formula & symmetry & system & theory & remark & volume [Å3/atom] & measured \\
\hline
Cu$_{2}$GaAlO$_{4}$ (copper gallium aluminum oxide) & P$\bar{3}$m1 & - & DFT-LDA & - & 10.2 & - \\
Ta2O5 & Cmmm & -3.6% biaxial strain in the (001) plane & DFT (PBEsol) & - & 12.9 & unstrained Ta2O5 (Pmmm): volume 12.73 Å³/atom (diffraction) \\
NbVO$_{4}$ (niobium vanadium oxide) & Cmmm & +0.75% biaxial strain parallel to (001) & MACE-MPA-0 (machine-learned potential) & not the ground state & 11.7 & - \\
intermetallic Mn$_{3}$Ga & Pm$\bar{3}$n & - & MACE-MPA-0 (machine-learned potential) & not the ground state & 12.5 & - \\
In$_{2}$GaAlS$_{6}$ (indium gallium aluminum sulfide) & Cm & - & DFT (PBEsol) & - & 20.8 & - \\
Ge$_{3}$Si & R3m & -1.2% biaxial strain parallel to (11$\bar{2}$0) & DFT (PBEsol) & - & 21.8 & - \\
rocksalt HfC & Fm$\bar{3}$m & +3% biaxial strain parallel to (110) & DFT (PBE) & - & 13.2 & - \\
Ga$_{2}$AlN$_{3}$ (gallium aluminum nitride) & P3m1 & +3% uniaxial deformation along [11$\bar{2}$0] & r2SCAN+D3(BJ) & - & 11.3 & - \\
CdHgSnTe$_{4}$ (cadmium mercury tin telluride) & I$\bar{4}$ & - & DFT (PBE) & - & 37.0 & - \\
ZrTi$_{5}$N$_{6}$ (zirconium titanium nitride) & C2/m & +2% biaxial strain parallel to (001) & DFT (PBE) & - & 10.3 & - \\
TiMoN (titanium molybdenum nitride) & C2/c & - & DFT (PBE) & - & 12.2 & - \\
Ta3W2Cr3N4 & P4mm & +1.2% biaxial strain in the (001) plane & DFT (PBE) & - & 11.6 & - \\
SiGe & Cm & +1.6% biaxial strain parallel to (010) & DFT (PBE) & - & 22.7 & - \\
intermetallic CoAgCu & Imm2 & at 9 gigapascals & EAM (force field) & - & 12.9 & - \\
Na3LiS4 & P-3m1 & -2.4% biaxial strain in the (0001) plane & DFT (PBEsol) & - & 19.4 & - \\
B2 FeCo & Pm$\bar{3}$m & - & DFT-LDA & - & 10.5 & volume 11.66 Å³/atom (diffraction) \\
NaCl-type AlAs & - & - & DFT-LDA & - & 17.8 & AlAs (F-43m): volume 22.67 Å³/atom (diffraction) \\
Pb$_{5}$C$_{3}$Ge$_{2}$ & P3m1 & at 1.5 gigapascals & r2SCAN meta-GGA & - & 23.0 & - \\
BiSb (bismuth antimonide) & Fm$\bar{3}$m & - & PBE+D3(BJ) & - & 31.2 & - \\
IrSi2 & Fm-3m & +1.2% uniaxial strain along [001] & r2SCAN meta-GGA & - & 15.3 & - \\
TiCrSb2 & P-3m1 & - & SevenNet-l3i5 (machine-learned potential) & - & 20.8 & - \\
SiO$_{2}$ & P6$_{3}$22 & -0.75% biaxial strain parallel to (11$\bar{2}$0) & CHGNet 0.3.0 (machine-learned potential) & - & 16.0 & unstrained SiO2 (P3221): volume 12.54 Å³/atom (diffraction) \\
ZnCdNI & R3m & - & r2SCAN meta-GGA & - & 19.0 & - \\
MnFeNi2 & Pmmm & -2.4% uniaxial strain along [001] & MEAM (force field) & - & 11.5 & - \\
intermetallic CuSn$_{4}$ & Ccce & +1.5% biaxial strain parallel to (010) & DFT (PBEsol) & doubtful: the k-mesh, or the interpolation on it, may be too coarse & 23.6 & - \\
CaLi$_{2}$Si$_{2}$O$_{6}$ & R$\bar{3}$ & - & MACE-MPA-0 (machine-learned potential) & - & 13.8 & - \\
intermetallic W$_{2}$MoCo & Fm$\bar{3}$m & +0.8% uniaxial deformation along [111] & EAM (force field) & - & 15.1 & - \\
intermetallic Fe$_{7}$Pd & Cmmm & +2% uniaxial deformation along [100] & DFT (PBE) & - & 12.3 & - \\
Ba$_{2}$FeNbO$_{6}$ (barium iron niobium oxide) & P4/mmm & - & CHGNet 0.3.0 (machine-learned potential) & - & 14.0 & - \\
BC$_{2}$N & Pmm2 & - & SevenNet-l3i5 (machine-learned potential) & - & 5.9 & - \\
Sb4S3Te3 & C2/m & -1.5% biaxial strain in the (100) plane & PBE+D3(BJ) & - & 27.8 & - \\
CoPd$_{3}$Si$_{4}$ (cobalt palladium silicide) & Pm & +1.2% biaxial strain parallel to (001) & DFT (PBEsol) & - & 13.9 & - \\